- PtCo₂NiSi₄ in Pm: MACE-MPA-0 (machine-learned potential) lowest optical phonon frequency at Γ (imaginary shown as negative) 100.4 cm-1
- wurtzite zinc monoselenide in P6₃mc, biaxial ε∥ = +1%, (0001) plane: DFT-PBE lowest optical phonon frequency at Γ (imaginary shown as negative) 52.84 cm-1
- CaVSi in P4/nmm: MACE-MPA-0 (machine-learned potential) lowest optical phonon frequency at Γ (imaginary shown as negative) 78.93 cm-1
- α-quartz silicon(IV) oxide, (0001) biaxial strain, ε∥ = +2%, ε⊥ = 0: DFT-PBE lowest optical phonon frequency at Γ (imaginary shown as negative) 78.30 cm-1
- half-Heusler titanium cobalt antimonide, pressurized to 6 GPa: MACE-MPA-0 (machine-learned potential) lowest optical phonon frequency at Γ (imaginary shown as negative) 215.3 cm-1
- lonsdaleite elemental silicon, biaxial ε∥ = +0.5%, (10-10) plane: SCC-DFTB (tight binding) lowest optical phonon frequency at Γ (imaginary shown as negative) 126.4 cm-1
- Li₂SnN₂ in P-3m1: MS2 (remark: doubtful) lowest optical phonon frequency at Γ (imaginary shown as negative) 268.2 cm-1
- Ga₂S₂Te in I4/mmm: PBE+D3(BJ) lowest optical phonon frequency at Γ (imaginary shown as negative) 74.47 cm-1
- B₂PN, nanosheet, in-plane εxx = εyy = +3%: AM05 lowest optical phonon frequency at Γ (imaginary shown as negative) 148.8 cm-1
- GaAlN₂ in P3m1, (0001) biaxial strain, ε∥ = +2%, ε⊥ = 0: DFT-PBEsol lowest optical phonon frequency at Γ (imaginary shown as negative) 185.9 cm-1, average ε∞ 5.268, mean long-wavelength refractive index 2.295, signed birefringence (nε − nω) 0.022 [observed: Al0.5Ga0.5N (alloy, P63mc): electronic permittivity 4.4 (film, in the basal plane, infrared ellipsometry)]
- ScInN₂ in R-3m: DFT-PBE lowest optical phonon frequency at Γ (imaginary shown as negative) 97.44 cm-1
- LuSiGeNbO₈ in I-4m2: SevenNet-l3i5 (machine-learned potential) lowest optical phonon frequency at Γ (imaginary shown as negative) 112.0 cm-1